Computed values

Formula	Symmetry	System	Theory	Remark	Net moment [μB per atom]	measured
tetragonal Co-Ni-Al compound Co2NiAl	No. 119	-	hybrid DFT (HSE06)	-	0.9	-
hexagonal iron silicide Fe3Si	No. 194	-	rVV10	-	1.3	Fe3Si (Fm-3m): saturation moment per atom 1.2 μB (saturation magnetization)
(100)-oriented tetragonal scandium iron arsenide ScFe4As2 surface	No. 136	10.4 Å thick	DFT (PBEsol)	doubtful	0.8	-
Tm	Fm-3m	-	DFT (PBEsol)	-	1.0	Tm (P63/mmc): saturation moment per atom 7.14 μB
(001)-oriented monoclinic nickel niobium oxide NiNbO4 surface	No. 12	6.1 Å thick	DFT (PBEsol)	-	0.2	-
orthorhombic CrSCl	No. 59	free-standing 2D crystal, 1-layer	PBEsol+SOC	-	1.0	-
(11-20)-oriented trigonal Co-Au-Ag-Sn compound CoAuAgSn2 surface	No. 156	4.3 Å thick	DFT (PBEsol)	-	0.0	-
Zr2CrN3	Immm	-	DFT (PBEsol)	-	0.4	-
(11-20)-oriented rhombohedral Fe-Co-Pt-Ni compound FeCoPtNi surface	No. 160	3.9 Å thick	hybrid DFT (HSE06)	doubtful: the run may have ended in a false, metastable or unconverged electronic or spin state	1.6	-
NaBa2RuO6	-	(110) film, about 12 Å thick, with C for the outermost O	DFT (r2SCAN)	-	0.2	-
CuCrSnSe4	Imma	-	GAM	-	0.4	-
(100)-oriented monoclinic MnBiS2Br surface	No. 12	6.2 Å thick	HISS	not the ground state	1.0	-